Computed values

Task: estimate the HSE06+SOC result for a substitutional Au impurity at the Si site (6-fold site) in benitoite-type BaSi₄O₉ (1 in 8).
Answer: theoretical width of the largest electronic gap close to E_F 2.319 eV, theoretical gap between the highest occupied and lowest unoccupied levels 2.244 eV, net μ_spin per cell 0.975 μ_B, largest local spin magnetic moment μ_spin 0.427 μ_B and largest orbital moment magnitude on any atom 0.149 μ_B

Q: What does PBEsol give for hafnium zirconium molybdenum silicide (HfZr₃Mo₄Si₄) (Pm)?
A: The ΔE_f is -0.77 eV per atom.

Q: What does PBEsol give for the (001) surface of Rb2SbF5 (Cmcm) (13.6 Å film)?
A: The theoretical band-gap energy is 4.30 eV.

Task: estimate the PET-MAD-S 1.6 (machine-learned potential) result for a (112̄0)-oriented surface of Al₂B₂P₃As (P3m1) (3.5 Å film).
Answer: surface energy σ 0.37 J m-2

Q: What does HSE06 give for a 2D form of Zr₃Se₄Te₂?
A: The theoretical width of the largest electronic gap close to E_F is 0.503 eV and the theoretical gap between the highest occupied and lowest unoccupied levels is 0.503 eV.

Task: estimate the SevenNet-l3i5 (machine-learned potential) result for intermetallic Rh₂NiAl₄ (R3̄m).
Answer: softest optical mode frequency at q = 0 (negative if unstable) 86.41 cm-1

Q: What does HISS give for a neutral Mo monovacancy (next to 4 Al, 2 Cu and 8 Mo) in intermetallic Mo₅CuAl₂ (P4̄m2) (32-atom cell)?
A: The D(E) averaged from about 0.4 eV below to about 0.4 eV above E_F is 0.407 states/eV per atom.

Task: estimate the r²SCAN result for strontium magnesium sulfide (Sr₂MgS₃) (P3̄m1).
Answer: unit cell dimension a 4.077 Å and lattice parameter c 10.01 Å

Q: What does HSE06 give for the (001) surface of InNiO3 (Pnma) (10.2 Å film) (remark: doubtful)?
A: The theoretical band-gap energy is 0.32 eV.

Q: What does r²SCAN give for intermetallic CoIn₆Bi₂ (P6̄2m)?
A: The unit cell dimension a is 7.938 Å, the lattice parameter c is 4.209 Å, the density ρ is 8.429 g cm⁻³, the mean nearest-neighbour (NN) spacing is 2.833 Å and the minimum atomic pair distance r_min is 2.722 Å.

Q: What does r²SCAN give for a neutral Zn antisite on the Bi site in intermetallic CuZnBi (F4̄3m) (24-atom cell)?
A: The average outward displacement of the defect's nearest neighbors is -0.127 Å and the maximum displacement of a host atom from its unrelaxed position is 0.202 Å.

Experiment gives Ga0.75Al0.25N (alloy, P63mc) a band gap of 3.95 eV (film, 106 nm, 300 K, spectroscopic ellipsometry).
Task: estimate the HSE06 result for a neutral Ga antisite on the Al site in ordered Ga₀.₇₅Al₀.₂₅N (Pmm2) (32-atom cell).
Answer: theoretical width of the largest electronic gap close to E_F 3.464 eV and theoretical gap between the highest occupied and lowest unoccupied levels 3.464 eV

Q: What does r²SCAN give for a substitutional C impurity at the N site (site 4 of 8) in niobium molybdenum nitride (NbMo₃N₄) (P3m1) (4.17% C)?
A: The D(E) averaged from about 0.4 eV below to about 0.4 eV above E_F is 0.350 states/eV per atom.

Task: estimate the PET-OMat-S (machine-learned potential) result for strontium cobalt nitride (SrCoN₂) (Cmce).
Answer: elastic Debye temperature θ_D 307.0 K

Task: estimate the MS1 result for a neutral Ta monovacancy in tantalum iron arsenide (TaFeAs) (Pnma) (24-atom cell, from the pure elements) (remark: doubtful: it includes the strain energy of another functional's geometry).
Answer: formation energy E_f 1.35 eV

Task: estimate the N12 result for YAlCO (R-3m).
Answer: theoretical lowest direct band-gap energy E_dir 1.063 eV